First-principles data

γ-InSe [R3m], sheet, 1 layer / PBE+D3(BJ) / ionization energy 5.99 eV
ordered SnSe₁.₂₅S₀.₇₅ [Cm, #8], sheet, 3 ML / r²SCAN+D3(BJ) (remark: doubtful) / ionization energy 6.31 eV
ordered SrHf₀.₅Zr₀.₅O₃ [I4/m, #87], (1 0 0) face, 8.6 Å thin film / r2SCAN meta-GGA / ionization energy 6.11 eV
ordered InSe₀.₅S₀.₅ [R3m, #160], sheet, 3 ML / rev-vdW-DF2 (remark: doubtful) / ionization energy 6.01 eV
PbCdSSe [R3m, #160], (112̄0) face, 8.3 Å thin film / HSE06 hybrid DFT / ionization energy 5.70 eV
ordered GeS₀.₂Te₀.₈ [Cm, #8], (0 1 0) face, 8.1 Å thin film / DFT (PBE) / ionization energy 4.58 eV
bismuth(III) bromide, sheet / PBE+D3 / ionization energy 7.24 eV
Ga₃As₂Sb [Imm2, #44], (0 1 0) face, 6.3 Å thin film / HSE06+D3(BJ) / ionization energy 4.93 eV
rutile SnO2 [P42/mnm], (001) surface, 8.1 Å film / optB86b-vdW / ionization energy 6.59 eV; vs experiment: SnO2 (rutile, P42/mnm): ionisation energy 8.5 eV
Ge2SSe [P21/m], sheet, 1 layer / rev-vdW-DF2 / ionization energy 4.81 eV; vs experiment: Ge2SSe (alloy, Pnma): ionisation energy 5.6 eV (XPS)
GeSi2N4 [P21/m], (010) surface, 7.5 Å film / DFT (PBE) / ionization energy 5.82 eV
B3 aluminium arsenide, (1 1 0) face, 6.1 Å thin film / rSCAN / ionization energy 5.64 eV; vs experiment: AlAs (F-43m): ionisation energy 6 eV